Calculated properties

B1 RbF by AM05 (remark: doubtful) => hole effective mass (harmonic mean over directions) 3.256 m₀
Fe5Pt3Ni4 (space group Pm), (001)-plane biaxial strain: +2.4% by DFT-PBEsol => unit-cell parameter a 5.271 Å, unit-cell parameter b 3.717 Å, c 8.031 Å, theoretical density 12.21 g/cc, mean nearest-neighbour distance 2.526 Å, shortest Fe–X distance (X in the first shell) 2.471 Å
Al2Zr2O7 (space group C2/m), under 12 GPa by DFT-r2SCAN => CBM effective mass 1.26 m₀
GaAlNSb (space group P3m1) by DFT-PBEsol => density of states N(E) averaged over approximately EF ± 0.2 eV 0.273 states/eV per atom
CoBr2 (space group P-3m1) by rev-vdW-DF2 => unit-cell parameter a 3.681 Å, c 6.066 Å, theoretical density 5.103 g/cc, mean nearest-neighbour distance 2.565 Å [expt.: a = 3.728 Å (CdI2 type), density 4.909 g/cm³ (hexagonal, 298 K)]
Ni4SiGe3 (space group P21/m), (010)-plane biaxial strain: +1.6% by DFT (LDA) => maximum distance from Ni to its first-shell neighbors 2.813 Å, relative change in the (010) interplanar spacing -2.428 %
In4Ga4SSe7 (space group Pm), +1.2% [010] uniaxial strain by PBE+D3(BJ) => CBM effective mass 0.09 m₀
In3GaN4 (space group Cm) by HSE06@PBE => computed lowest direct bandgap 1.064 eV
wurtzite AlAs by DFT-PBEsol => computed lowest direct bandgap 1.702 eV [expt.: AlAs (F-43m): smallest direct gap 3.13 eV]
MgCdSn2O6 (space group R3), (0001)-plane biaxial strain: +1% by HSE06@PBE => computed Eg 2.98 eV
SiGe (space group Pnma), +1% [010] uniaxial strain by Tersoff (force field) => strain energy per atom 0.931 meV per atom, longitudinal stress in uniaxial tension (+) or compression (−) 1.411 GPa
TaSi3C2Ge2 (space group P3m1) by GFN1-xTB (tight binding) (remark: without LO-TO splitting) => highest optical phonon frequency at Γ 921 1/cm
CaMnBi2 (space group P4/nmm), -3% biaxial strain in the (110) plane by DFT-r2SCAN => density of states N(E) averaged over approximately EF ± 0.2 eV 0.186 states/eV per atom, maximum local spin moment 3.884 μB [expt.: unstrained CaMnBi2 (P4/nmm): ordered moment 3.68 μB (single crystal, for Mn, 50 K, single-crystal neutron diffraction)]
vysotskite (PdS) (space group P42/m) by DFT-r2SCAN => bulk modulus B0 126 GPa
Cu2O (space group Pn-3m) by PBE+D3 => cell volume per atom 13.2 Å³ per atom [expt.: volume 12.96 Å³/atom (diffraction)]
CaMg2Al2 (space group Cm) by DFT-PBE => computed Eg 0.00 eV